First-principles data

compound & symmetry & theory & remark & maximum zone-center phonon frequency (no LO-TO splitting) [cm⁻¹] & experiment \\
\hline
Cu1 F2 O3 W1 & P2$_{1}$/m & r2SCAN & without LO-TO splitting & 1009 & - \\
Fe1 Mo3 S4 & P$\bar{1}$ & r2SCAN & without LO-TO splitting & 406 & - \\
Ag1 O6 Sc1 Se2 & Pnma & r2SCAN & has imaginary modes; without LO-TO splitting & 868 & - \\
Ag1 Bi1 F6 Ni1 & P$\bar{3}$1c & r²SCAN+U & has imaginary modes; without LO-TO splitting & 426 & - \\
Ge3 O12 Sr3 Y2 & Ia$\bar{3}$d & r2SCAN & without LO-TO splitting & 787 & - \\
Mn1 O8 Sb2 Ti1 & Cmmm & r²SCAN+U & without LO-TO splitting & 779 & - \\
Mn1 O8 Sn2 Sr2 & C2/m & r²SCAN+U & without LO-TO splitting & 628 & - \\
Ca2 Fe1 Mo1 O6 & C2/m & r²SCAN+U & has imaginary modes; without LO-TO splitting & 757 & - \\
Au1 Ba1 & Pnma & r2SCAN & without LO-TO splitting & 100 & - \\
HgC4N2H4Cl2 & C2/m & r²SCAN+rVV10 & without LO-TO splitting & 3188 & - \\
EuAl2Cl8 & P2/c & r²SCAN+rVV10 & without LO-TO splitting & 532 & - \\
Cd1 S1 Se4 Zn4 & Imm2 & r2SCAN & without LO-TO splitting & 313 & - \\
Ag3 F6 Pd1 & P2$_{1}$/c & r2SCAN & without LO-TO splitting & 504 & - \\
Al1 Mn1 Ni1 Ti1 & F$\bar{4}$3m & r2SCAN & without LO-TO splitting & 349 & - \\
F6 Pb1 Pt1 & R$\bar{3}$m & r2SCAN & has imaginary modes; without LO-TO splitting & 610 & - \\
SiO2 & P21/c & r2SCAN & without LO-TO splitting & 1215 & SiO2 (rutile (stishovite), P42/mnm): highest zone-centre phonon = 967 cm⁻¹ (Raman scattering) \\
Ga2 Ge2 O7 & P2$_{1}$/c & r2SCAN & without LO-TO splitting & 1051 & - \\
Mn1 Nb1 Si1 & P$\bar{6}$2m & r2SCAN & without LO-TO splitting & 438 & - \\
SrAc2H4S2 & I4/mmm & r2SCAN & without LO-TO splitting & 1039 & - \\
Mo1 O4 Sr2 & Pbca & r²SCAN+U & has imaginary modes; without LO-TO splitting & 811 & - \\
tetragonal YOF & P4/nmm & r2SCAN & without LO-TO splitting & 548 & - \\
CaMnGeO4 & Pnma & r²SCAN+U & without LO-TO splitting & 760 & - \\
Li$_{2}$Cr$_{2}$O$_{7}$·2H$_{2}$O & C2/c & r2SCAN & without LO-TO splitting & 3551 & - \\
Y$_{2}$GeO$_{5}$ (yttrium oxyorthogermanate) & C2/c & r2SCAN & without LO-TO splitting & 821 & - \\
Au2 Cs2 Se3 & C2/c & r²SCAN+rVV10 & without LO-TO splitting & 244 & - \\
PtIn6Si2O9 & Fm-3m & r2SCAN & without LO-TO splitting & 873 & - \\
Ga2 Ge1 O5 & Pnnm & r2SCAN & without LO-TO splitting & 948 & - \\
Ba1 N4 Sr1 Ti2 & P4mm & r2SCAN & without LO-TO splitting & 808 & - \\
Ba1 O6 Sr1 Zr2 & P4/mmm & r2SCAN & has imaginary modes; without LO-TO splitting & 760 & - \\
ye'elimite (calcium sulfoaluminate) & I$\bar{4}$3m & r2SCAN & has imaginary modes; without LO-TO splitting & 1144 & - \\
Al4 Ba3 F4 O16 Sr9 & P422 & r2SCAN & without LO-TO splitting & 803 & - \\
Co1 F8 Y2 & C2/m & r²SCAN+U & without LO-TO splitting & 579 & - \\